W3Si4 in I4/mmm was studied in r2SCAN, where its volume equals 13.7 Å³/atom. NaNi2CoO4 in Cmmm was studied in r2SCAN+U+rVV10, where its volume equals 9.1 Å³/atom. Within PBEsol, Sc3C2 in Fddd is found to have a volume of 15.5 Å³/atom. Mg2SnO4 in R3m (no spin) was studied in r2SCAN, where its volume equals 11.3 Å³/atom. Within r2SCAN, KHf20Ta6C24Se4 in Pm is found to have a volume of 13.7 Å³/atom. Within r2SCAN, Ru7RhGe12 in P21212 is found to have a volume of 15.2 Å³/atom. Within r2SCAN+rVV10, Cs4RbTh10Ga24 in Pmm2 is found to have a volume of 28.9 Å³/atom. Within r2SCAN, CuAu6Al2 in Fmmm is found to have a volume of 16.1 Å³/atom. Rh in Cm was studied in PBEsol, where its volume equals 13.8 Å³/atom. When Rh (Fm-3m) is measured, the volume is 13.75 Å³/atom (diffraction). TlTaF8 in C2/m was studied in r2SCAN+rVV10, where its volume equals 17.6 Å³/atom. Mn8Sb16O33 in P1 was studied in r2SCAN+U, where its volume equals 16.0 Å³/atom. Within r2SCAN, Au2AlO2 in P-3m1 is found to have a volume of 12.4 Å³/atom. CdAl2SiP4 in Pmn21 was studied in r2SCAN, where its volume equals 20.9 Å³/atom. Within r2SCAN+rVV10, GdHg23Cd8PS31 in Cm is found to have a volume of 25.6 Å³/atom. Within r2SCAN+rVV10, Li8PbHg4Sn3Te16 in P-4m2 is found to have a volume of 32.4 Å³/atom. Ti4S9 in R-3m was studied in r2SCAN+rVV10, where its volume equals 19.2 Å³/atom.